Simulation summary

As measured, GaTe (P63/mmc) has a smallest direct gap of 1.45 eV (film, optical transmission). HSE06@PBE predicts that a 2D slab of hexagonal gallium telluride (2 ML) has a calculated electronic band gap of 1.3 eV.